First-principles data

HSE06 run on Y3Mn2Ge7 (yttrium manganese germanide) (space group Cmmm), substitutional Si impurity at the Ge site (site 2 of 4), with 14.3% silicon finished: density of states within about 0.4 eV of the Fermi level = 0.396 states/eV per atom
r2SCAN run on PdSe (palladium selenide) (space group R3m), (11-20) facet, 15.9 Å thick layer finished: work function = 5.3 eV
HSE06 run on Cs2KCrBr6 (cesium potassium chromium bromide) (space group Fm-3m), (1 1 0) facet, 15.7 Å thick layer finished: net magnetic moment = 0.3 μB/atom
PBEsol run on Ba2SrAu (space group P4/mmm), Cs substituting for Ba, 1 in 16 finished: density of states within about 0.4 eV of the Fermi level = 1.028 states/eV per atom
r2SCAN run on intermetallic VAu6Ag (space group P4/mmm), neutral vacant Au site (next to 8 Au and 4 V), simulation box of 32 atoms finished: mean outward shift of the defect site's first shell of neighbours = -0.065 Å, largest shift of a host atom = 0.084 Å
LDA run on intermetallic Ru3AuAl4 (space group Pmmm), substitutional Pd impurity at the Ru site (14-fold site), on 1 of 12 sublattice sites (remark: doubtful: it includes the strain energy of another functional's geometry) finished: substitution energy = -0.3 eV
HSEsol run on rutile RuO2, (1 1 0) facet, 6.3 Å thick layer finished: work function = 6.2 eV; vs measured: RuO2 (tetragonal, P42/mnm): work function = 5.2 eV
WC run on ordered TiIn0.5Al0.5 (space group P4/mmm), (1 1 0) facet, 6.1 Å thick layer finished: density of states within about 0.2 eV of the Fermi level = 1.284 states/eV per atom
r²SCAN+D3(BJ) run on ZnRe2O8 (zinc rhenium oxide) (space group P-3m1), 2D form, 2 ML finished: electron affinity = 4.8 eV
PBEsol run on LaCoN3 (lanthanum cobalt nitride) (space group P-1), (1 0 0) facet, 8.1 Å thick layer finished: ionization energy = 2.9 eV
r2SCAN run on intermetallic W4CoCuAl10 (space group P4/mmm), substitutional Mo impurity at the W site (next to 8 Al and 4 Co), with 12.5% molybdenum finished: density of states within about 0.4 eV of the Fermi level = 0.244 states/eV per atom, spin polarisation near the Fermi level = -45.16 %, net spin moment of the cell = 3.969 μB, largest spin moment on one atom = 1.764 μB
LAK run on HP3-SiS2 finished: median energy of the optical transitions = 7.234 eV
HSE06 run on LaCoPdP2 (lanthanum cobalt palladium phosphide), (110)-cut slab, film thickness ca. 8 Å, Miller indices {100} in the underlying tetragonal lattice, Ru substitution at the outermost Co positions finished: density of states within about 0.2 eV of the Fermi level = 0.475 states/eV per atom
PBEsol run on InGa4Te7 (indium gallium telluride) (space group Pmn21), neutral vacant Te site (site 3 of 4), simulation box of 24 atoms (remark: doubtful) finished: net spin moment of the cell = 0.233 μB, largest spin moment on one atom = 0.052 μB
SOGGA11 run on Fe10O11 (iron oxide) (space group P-1), substitutional Os impurity at the Fe site (site 3 of 5), on 1 of 20 sublattice sites (remark: not the ground state; doubtful: it includes the strain energy of another functional's geometry) finished: substitution energy = 2.5 eV
PBEsol run on intermetallic Ta4MoCr (space group P4/mmm), (1 1 0) facet, 6.7 Å thick layer finished: density of states within about 0.2 eV of the Fermi level = 1.199 states/eV per atom
r²SCAN+D4 run on Sr2InSbO6 (space group C2/m) finished: calculated widest gap near the Fermi level = 2.571 eV, calculated gap between filled and empty levels = 2.571 eV; vs measured: Sr2InSbO6 (P21/c): band gap = 4.2 eV (powder, diffuse reflectance)
PBEsol run on YFeGe2 (space group R-3m), (11-20) surface, 6.0 Å film (remark: not the ground state) finished: calculated band gap = 0.0 eV
r2SCAN run on intermetallic MoPt4 (space group I4/mmm), (1 1 0) facet, 3.9 Å thick layer finished: density of states within about 0.2 eV of the Fermi level = 1.337 states/eV per atom
PBEsol run on Mg3RhAl3Si2 (magnesium rhodium aluminum silicide) (space group P-62m) finished: volume = 17 Å³/atom
HSE06+D3 run on TiSnSe4 (space group P2/c), sheet, 2 layers finished: calculated smallest direct gap = 0.963 eV
PET-OMAD-S (machine-learned potential) run on ZrPd2In (space group Fm-3m) finished: volume = 17 Å³/atom
PET-OMat-S (machine-learned potential) run on intermetallic Ti3W2Zn (space group P4/mmm) finished: lowest optical phonon at the zone centre (negative if imaginary) = 80.79 cm⁻¹
r2SCAN run on Ti4AlSb, (110) film, about 10 Å thick (on the ordered crystal's own axes) finished: density of states within about 0.2 eV of the Fermi level = 1.175 states/eV per atom
PET-MAD-S 1.6 (machine-learned potential) run on VWSi4 (vanadium tungsten silicide) (space group P4/mmm), (1 1 0) facet, 9.0 Å thick layer finished: surface energy = 2.4 J/m2
r²SCAN+D3(BJ)-ATM run on TaAs (tantalum arsenide) (space group I41md), substitutional vanadium impurity at the Ta site, on 1 of 18 sublattice sites finished: calculated gap between filled and empty levels = 0.000 eV
r2SCAN run on Mg4NiB15 (magnesium nickel boride) (space group Cm), two dopants in close proximity finished: lattice constant a = 11.25 Å, lattice constant b = 8.869 Å, lattice constant c = 9.318 Å, shortest distance between the two Ni atoms = 1.988 Å
PBEsol run on intermetallic Ti6WIr5 (space group Cmmm) finished: formation energy = -0.8 eV/atom
r²SCAN+D3(BJ)-ATM run on Cd2AlBiO6 (cadmium aluminum bismuth oxide) (space group R3), neutral vacant Bi site, simulation box of 40 atoms finished: calculated widest gap near the Fermi level = 0.343 eV, calculated gap between filled and empty levels = 0.343 eV
HSE06 run on ZrRh3Ge2 (zirconium rhodium germanide) (space group P63/mmc), (10-10) facet, 3.7 Å thick layer (remark: doubtful: it includes the strain energy of another functional's geometry) finished: surface energy = 2.0 J/m2
PBEsol run on Ir8Pt (space group I4/mmm), (101) surface, 6.9 Å film finished: density of states within about 0.2 eV of the Fermi level = 1.385 states/eV per atom
rVV10 run on HfPd2Te6 (hafnium palladium telluride) (space group P-3m1), substitutional Pt impurity at the Pd site, on 1 of 8 sublattice sites finished: substitution energy = -0.3 eV